Simulation summary

compound & symmetry & system & functional & remark & result & experiment \\
\hline
2H-WSe2 & P63/mmc & - & r²SCAN+D4 & - & vacuum potential step across an isolated monolayer 0.00 eV & - \\
Mn2Os2Al & I4/mmm & - & r2SCAN & - & crystal density 12.72 g/cm3; E_coh 5.49 eV atom⁻¹; DOS at the Fermi level 0.415 per eV per atom & - \\
Ag4IrO4 & I4/m & - & r2SCAN & - & ΔEf -0.29 eV atom⁻¹ & - \\
olivine LiMnPO4 & - & - & HSE06 & - & theoretical energy gap 5.36 eV & - \\
Cs2RbYF6 & C2/c & - & r2SCAN & - & crystal density 3.81 g/cm3; energy relative to competing phases 18 meV atom⁻¹; E_coh 4.70 eV atom⁻¹ & - \\
Ti3Mn3BP2 & P-62m & - & r2SCAN & - & K0 144 GPa & - \\
InNb2CTe2 & P-3m1 & - & r2SCAN & - & rigidity modulus 24 GPa; elastic modulus 62 GPa & - \\
Na2Ni3O5 & C2/m & - & r²SCAN+U & - & crystal density 5.23 g/cm3; energy relative to competing phases 42 meV atom⁻¹; DOS at the Fermi level 0.19 per eV per atom & - \\
CrAsO4 & P21/c & - & PBE & - & crystal density 5.36 g/cm3; energy relative to competing phases 50 meV atom⁻¹; E_coh 4.75 eV atom⁻¹ & - \\
Pr2O3 & C2/m & - & HSE06 & 4f levels left out & theoretical energy gap 5.04 eV & Pr2O3 (P-3m1): band gap = 3.5 eV (optical spectra) \\
bonaccordite (Ni2FeO2(BO3)) & - & - & r²SCAN+U & - & crystal density 5.16 g/cm3; energy relative to competing phases -20 meV atom⁻¹ & density = 5.19 g/cm³ (bonaccordite, calculated from X-ray cell) \\
RuIr2Zn & P63/mmc & spin-unpolarized & PBE & - & rigidity modulus 144 GPa; elastic modulus 364 GPa & - \\